First-principles data

Compound  Symmetry  System  Theory  Remark  Magnetization M [μB/atom]  observed
SnNiBr6  R3, rhombohedral  -  PW91  -  0.2  -
C40 vanadium disilicide(0001) surface  P6422, hexagonal  thickness t = 10.5 Å  DFT-PBEsol  -  0.2  -
Ru2BiTiO6  R3, rhombohedral  -  DFT-PBEsol  -  0.1  -
MnMgS2(010) surface  Cm, monoclinic  thickness t = 7.3 Å  WC  not the ground state  1.2  -
NiRh  P-6m2, hexagonal  -  WC  -  0.8  -
Fe3Mn3SbP2  P-6, hexagonal  -  DFT-r2SCAN  -  1.5  -
NiMnP2S6  C2, monoclinic  2D sheet, 2 ML  rev-vdW-DF2  -  0.7  -
copper chromium disulfide (CuCrS2)  R3m, rhombohedral  (11-20)-oriented surface, thickness t = 6.9 Å  DFT-PBEsol  -  0.8  -
FeLiRb2F6(11-20) surface  P-3m1, trigonal  thickness t = 6.1 Å  DFT-PBE  -  0.5  -
Au4Mn(110) surface  I4/m, tetragonal  thickness t = 9.1 Å  DFT-r2SCAN  -  0.9  -
L21 SnMnNi2  -  -  DFT-PBE  -  1.0  saturation moment per atom 1.012 μB (saturation magnetisation)
Co3Pd2  C2/m, monoclinic  -  RPBE  -  1.2  -
L10 PtNi  -  -  DFT-PBEsol  -  0.5  PtNi (disordered, Fm-3m): saturation moment per atom 0.25 μB (disordered, vibrating sample magnetometer)
rock-salt manganous oxide(001) surface  -  thickness t = 8.9 Å  DFT-PBE  not the ground state  2.4  -
hexagonal close-packed nickel  -  -  DFT (LDA)  -  0.6  Ni (Fm-3m): saturation moment per atom 0.6 μB (bulk value)
FePd  R-3m  (11-20) surface, 9.3 Å film  DFT (LDA)  -  1.6  -
ScBi2FeO6  R3  -  DFT-r2SCAN  not the ground state  0.5  -
Heusler AlMn2V(110) surface  -  thickness t = 6.1 Å  DFT-r2SCAN  doubtful  1.0  -
cobalt metal (Co)  -  thin film exposing the (001) face, approx. thickness 14 Å, Fe instead of the outermost Co  LDA (VWN)  -  1.8  -
α-Sr2VO4  I4/mmm  -  revPBE  -  0.1  -
CuNiCo(010) surface  Imm2, orthorhombic  thickness t = 8.8 Å  DFT-PBE  -  0.8  -
CrSeTe  P3m1, trigonal  2D sheet, 3 ML  vdW-DF-cx  -  0.8  -
Au3Ti  I4/mmm, tetragonal  -  DFT-PBE  -  0.1  -
MnNiTe2  P-3m1  -  MS2  doubtful  0.8  -